First-principles data

Compound & Symmetry & lab value & Theory & Bulk modulus [GPa] \\
\hline
intermetallic La$_{2}$In$_{3}$Sn$_{3}$ & Pmmm & - & DFT-r2SCAN & 57 \\
AlFe2Dy & P-3m1 & - & DFT-r2SCAN & 100 \\
CuSbTe$_{2}$ & Pnma & - & r2SCAN+rVV10 & 41 \\
CaSb$_{3}$ (calcium antimonide) & P$\bar{1}$ & - & r2SCAN+rVV10 & 37 \\
Fe7Ti5O18 & P1 & - & r2SCAN+U+rVV10 & 195 \\
LiNiTiO4 & C2/c & - & r2SCAN+U & 133 \\
intermetallic Ti$_{3}$VMo & P2$_{1}$/m & - & DFT-r2SCAN & 128 \\
C14 WBe$_{2}$ & - & - & DFT-r2SCAN & 228 \\
Ca$_{4}$As$_{2}$S & I$\bar{4}$2d & - & r2SCAN+rVV10 & 50 \\
Sb$_{3}$O$_{3}$Se & R$\bar{3}$ & - & DFT-r2SCAN & 22 \\
orthorhombic Np & - & bulk modulus 119 GPa (polycrystal, 298 K, From ultrasonic speeds) & DFT-r2SCAN & 157 \\
Li$_{11}$ZrAs$_{5}$ (lithium zirconium arsenide) & Cm & - & DFT-r2SCAN & 35 \\